With a hybrid's calculation of manganese's light (HSE06 ΔSCF on r2SCAN+U's structure, scaled to measurement), we obtain for CaAs2O6 (space group P-31m) an energy of Mn²⁺'s emission of 2.428 eV.